compound & space group & system & functional & remark & volume per atom [Å³/atom] & measured \\
\hline
Cs4PbCl6 & R-3c & -0.8% biaxial strain in the (11-20) plane & PET-OMAD-S (machine-learned potential) & - & 36 & - \\
TiSe2O6 & P21/c & +1.6% biaxial strain in the (001) plane & PBEsol & - & 14 & unstrained TiSe2O6 (P21/c): volume 13.75 Å³/atom (diffraction) \\
trigonal Se & P3$_1$21, No. 152 & - & PBE & doubtful: it relaxed to a cell whose proportions differ from the given one's by over 8% & 29 & volume 26.10 Å³/atom (diffraction) \\
trigonal Ta$_4$NiS$_8$ (tantalum nickel sulfide) & P-3m1, No. 164 & - & PBE+D3(BJ) & - & 17 & - \\